Ca2PbO4 in Pbam by MACE-MPA-0 (machine-learned potential) -> atomic volume 14.3 Å³ per atom; vs expt.: volume = 13.73 Å³/atom (diffraction)
Mn3CoNi2P3 in Amm2 by r²SCAN (remark: doubtful: it includes the strain energy of another functional's geometry) -> heat of formation -0.63 eV/atom
Al1 Ga5 P6 in #156 by GGA-PBEsol (remark: doubtful) -> conduction-band effective mass 0.17 m_e
alpha-SnO in P4/nmm, -1.5% biaxial strain in the (001) plane by PBE+D3(BJ) -> a-axis length 3.781 Å, unit-cell edge length c 4.789 Å, density ρ 6.536 g/cm³, average nearest-neighbor distance ⟨d_NN⟩ 2.229 Å, minimum first-shell distance around O 2.229 Å, longest O–X distance (X = first-shell neighbor) 2.229 Å; vs expt.: unstrained SnO (tP4, P4/nmm): density = 6.45 g/cm³; unstrained SnO (tetragonal, PbO type, P4/nmm): a = 3.799, c = 4.841 Å (X-ray powder diffraction)
HfO2 in P42/nmc, +3% biaxial strain in the (001) plane by SevenNet-0 (machine-learned potential) -> atomic volume 11.8 Å³ per atom; vs expt.: unstrained HfO2 (P21/c): volume = 11.53 Å³/atom (diffraction)
cubic perovskite ScLaO3 in #221 by r²SCAN -> calculated direct gap E_g,dir 3.272 eV; vs expt.: ScLaO3 (Pnma): band gap = 6.0 eV (onset of optical conductivity)
Ga1 In3 S2 Se2 in #156, biaxially strained by +3% in the (0001) plane, cell otherwise fixed by PBE+D3(BJ) -> strain-induced change in total energy 13.19 meV per atom, half-trace of the in-plane stress tensor (compression negative) 2.539 GPa
HfTi3O8 in C2/m, -1.5% uniaxial strain along [010] by PET-MAD-S 1.6 (machine-learned potential) -> strain-induced change in total energy 2.967 meV per atom, uniaxial stress (+ tensile, − compressive) -5.831 GPa